{"compound": "YZnSn2", "space_group": "P4/nmm", "method": "r2SCAN meta-GGA", "length of lattice vector a [Å]": 4.336, "c [Å]": 9.893, "crystal density [g cm⁻³]": 6.995, "average nearest-neighbor distance [Å]": 2.947, "separation of the closest pair of atoms [Å]": 2.787}
{"compound": "Sr₂ZnTeO₆", "space_group": "C2/m", "system": "silver on the zinc site, 1 in 4", "method": "r2SCAN meta-GGA", "length of lattice vector a [Å]": 9.884, "cell length b [Å]": 5.600, "c [Å]": 5.665, "mean dopant–neighbour distance over the 6 closest atoms [Å]": 2.207, "ΔV_atom/V_atom [%]": 2.581}
{"compound": "BaMgCu₂", "space_group": "R3̄m", "system": "silver on the magnesium site, 1 in 8", "method": "r2SCAN meta-GGA", "length of lattice vector a [Å]": 4.529, "c [Å]": 16.63, "mean dopant–neighbour distance over the 6 closest atoms [Å]": 2.620, "ΔV_atom/V_atom [%]": -0.884}
{"compound": "beta-Li3TaO4", "space_group": "C2/c", "method": "r2SCAN meta-GGA", "length of lattice vector a [Å]": 8.481, "cell length b [Å]": 8.496, "c [Å]": 9.280, "β (conventional cell) [deg]": 117.1, "measured": "a = 8.508, b = 8.516, c = 9.338 Å (diffraction, on the paper's own axes)"}
{"compound": "chalcopyrite cadmium germanium arsenide", "space_group": "I4̄2d", "system": "beryllium on the cadmium site, 1 in 8", "method": "r2SCAN meta-GGA", "length of lattice vector a [Å]": 5.909, "c [Å]": 11.29, "mean dopant–neighbour distance over the 4 closest atoms [Å]": 2.381, "ΔV_atom/V_atom [%]": -2.644}
{"compound": "Cs2Zn3S4", "space_group": "Ibam", "method": "r2SCAN meta-GGA", "length of lattice vector a [Å]": 5.831, "cell length b [Å]": 11.35, "c [Å]": 14.01}
{"compound": "Gd₇O₁₂", "space_group": "R3̄", "method": "DFT (PBEsol)", "length of lattice vector a [Å]": 10.03, "c [Å]": 9.319}
{"compound": "ThPbI6", "space_group": "P-31c", "system": "Cl substituting for I, 1 in 24", "method": "r2SCAN meta-GGA", "length of lattice vector a [Å]": 7.725, "c [Å]": 14.22, "mean dopant–neighbour distance over the 2 closest atoms [Å]": 2.881, "ΔV_atom/V_atom [%]": -0.954}
{"compound": "SnGe", "space_group": "P2₁", "method": "DFT (PBEsol)", "length of lattice vector a [Å]": 6.287, "cell length b [Å]": 6.344, "c [Å]": 7.544}
{"compound": "Pd₅Au₆", "space_group": "C2/m", "method": "r2SCAN meta-GGA", "length of lattice vector a [Å]": 8.113, "cell length b [Å]": 10.56, "c [Å]": 4.732}
{"compound": "cobalt diselenide", "space_group": "C2/m", "method": "r2SCAN meta-GGA", "length of lattice vector a [Å]": 17.84, "cell length b [Å]": 3.541, "c [Å]": 4.883, "crystal density [g cm⁻³]": 7.007, "average nearest-neighbor distance [Å]": 2.349, "β (conventional cell) [deg]": 90.33, "measured": "CoSe2 (Pa-3): density 7.1618 g/cm³ (300 K)"}
{"compound": "CaFeO2Cl", "space_group": "C2/m", "system": "Na substituting for Ca, 1 in 6", "method": "r2SCAN meta-GGA", "remark": "not the ground state", "length of lattice vector a [Å]": 9.996, "cell length b [Å]": 3.818, "c [Å]": 8.703, "mean dopant–neighbour distance over the 3 closest atoms [Å]": 2.407, "ΔV_atom/V_atom [%]": -1.175}
{"compound": "Pd₂AuSe₃", "space_group": "P3̄m1", "system": "bismuth on the gold site, 1 in 6", "method": "r2SCAN meta-GGA", "length of lattice vector a [Å]": 7.433, "c [Å]": 5.099, "mean dopant–neighbour distance over the 6 closest atoms [Å]": 2.911, "ΔV_atom/V_atom [%]": 1.597}
{"compound": "Pb₄GeTe₅", "space_group": "C2/m", "method": "r2SCAN meta-GGA", "length of lattice vector a [Å]": 7.847, "cell length b [Å]": 4.530, "c [Å]": 18.83}
{"compound": "InGa₃P₂Sb₂", "space_group": "P4̄m2", "method": "r2SCAN meta-GGA", "length of lattice vector a [Å]": 4.179, "c [Å]": 11.80}
{"compound": "MgAg₂GeS₄", "space_group": "I4̄", "system": "selenium on the sulfur site, 1 in 16", "method": "HSE06 hybrid DFT", "length of lattice vector a [Å]": 5.791, "c [Å]": 10.87, "mean dopant–neighbour distance over the 4 closest atoms [Å]": 2.560, "ΔV_atom/V_atom [%]": 0.894}
{"compound": "InAsO4", "space_group": "Cmcm", "method": "r2SCAN meta-GGA", "length of lattice vector a [Å]": 5.586, "cell length b [Å]": 8.201, "c [Å]": 6.863}
{"compound": "tetragonal Pt₃Al", "space_group": "P4/mbm", "system": "bismuth on the platinum site (site 3 of 3), 1 in 24", "method": "r2SCAN meta-GGA", "length of lattice vector a [Å]": 5.510, "c [Å]": 7.949, "ΔV_atom/V_atom [%]": 2.282}
{"compound": "Sr₃PtSn₃", "space_group": "P1̄", "system": "calcium on the strontium site (15-fold site), 1 in 12", "method": "r2SCAN meta-GGA", "length of lattice vector a [Å]": 4.817, "cell length b [Å]": 6.358, "c [Å]": 15.04, "mean dopant–neighbour distance over the 15 closest atoms [Å]": 3.607, "ΔV_atom/V_atom [%]": -1.017}
{"compound": "Mn₂SnF₆", "space_group": "P3̄1m", "method": "HSE06 hybrid DFT", "length of lattice vector a [Å]": 5.590, "c [Å]": 5.089, "crystal density [g cm⁻³]": 4.130, "average nearest-neighbor distance [Å]": 2.161, "separation of the closest pair of atoms [Å]": 2.126}
{"compound": "InAlN₂", "space_group": "Pmn2₁", "method": "r2SCAN meta-GGA", "length of lattice vector a [Å]": 3.290, "cell length b [Å]": 11.57, "c [Å]": 5.370}
{"compound": "SnSi₃C", "space_group": "C2/m", "method": "DFT (PBEsol)", "length of lattice vector a [Å]": 5.642, "cell length b [Å]": 3.257, "c [Å]": 18.65}
{"compound": "titanium oxybromide", "space_group": "Pmmn", "system": "chlorine on the bromine site, 1 in 8", "method": "r2SCAN+D3(BJ)", "remark": "doubtful: the cells may differ in a second way, such as a distortion that only some of them made, so their differences needn't come from the stated change", "length of lattice vector a [Å]": 3.325, "cell length b [Å]": 3.969, "c [Å]": 8.050, "mean dopant–neighbour distance over the 2 closest atoms [Å]": 2.343, "ΔV_atom/V_atom [%]": -1.392}
{"compound": "NbW₄S₅Se₅", "system": "bromine on the selenium site (site 1 of 5) in a sheet, 1 in 10", "method": "r2SCAN meta-GGA", "length of lattice vector a [Å]": 3.288, "cell length b [Å]": 28.40, "thickness d from the bottommost to the topmost atom [Å]": 3.594, "mean dopant–neighbour distance over the 3 closest atoms [Å]": 2.633, "relative variation of the area per atom [%]": -0.248}
{"compound": "UCoAl", "space_group": "P6̄2m", "method": "DFT (PBEsol)", "length of lattice vector a [Å]": 6.441, "c [Å]": 3.984, "crystal density [g cm⁻³]": 11.28, "average nearest-neighbor distance [Å]": 2.587, "separation of the closest pair of atoms [Å]": 2.506, "measured": "a = 6.686, c = 3.966 Å"}
{"compound": "BaP₁₀", "space_group": "Cmc2₁", "system": "cesium on the barium site, 1 in 6", "method": "r2SCAN meta-GGA", "length of lattice vector a [Å]": 6.500, "cell length b [Å]": 13.00, "c [Å]": 12.14, "mean dopant–neighbour distance over the 12 closest atoms [Å]": 3.667, "ΔV_atom/V_atom [%]": 1.494}
{"compound": "ScHfZr₆", "space_group": "Amm2", "system": "titanium on the hafnium site, 1 in 4", "method": "r2SCAN meta-GGA", "length of lattice vector a [Å]": 5.112, "cell length b [Å]": 6.489, "c [Å]": 11.21, "mean dopant–neighbour distance over the 12 closest atoms [Å]": 3.175, "ΔV_atom/V_atom [%]": -0.649}
{"compound": "strontium orthogermanate", "space_group": "I4/mmm", "method": "HSE06 hybrid DFT", "length of lattice vector a [Å]": 3.832, "c [Å]": 12.32}
{"compound": "Mn3SnGe2", "space_group": "P6/mmm", "system": "In substituting for Ge, 1 in 12", "method": "r2SCAN meta-GGA", "length of lattice vector a [Å]": 5.290, "c [Å]": 4.077, "mean dopant–neighbour distance over the 6 closest atoms [Å]": 2.653, "ΔV_atom/V_atom [%]": 1.855}
{"compound": "cubic gadolinium oxide", "system": "lutetium on the gadolinium site (site 1 of 2), 1 in 16", "method": "DFT (PBEsol)", "length of lattice vector a [Å]": 10.70, "mean dopant–neighbour distance over the 6 closest atoms [Å]": 2.243, "ΔV_atom/V_atom [%]": -0.695}
{"compound": "Y₂Ru₂BSi₂", "space_group": "C2/m", "system": "chlorine on the boron site, 1 in 4", "method": "r2SCAN meta-GGA", "length of lattice vector a [Å]": 10.89, "cell length b [Å]": 4.138, "c [Å]": 6.923, "mean dopant–neighbour distance over the 2 closest atoms [Å]": 2.245, "ΔV_atom/V_atom [%]": 1.808}
{"compound": "Mg₃HfCo₈", "space_group": "P3m1", "method": "DFT (PBEsol)", "length of lattice vector a [Å]": 4.754, "c [Å]": 7.788}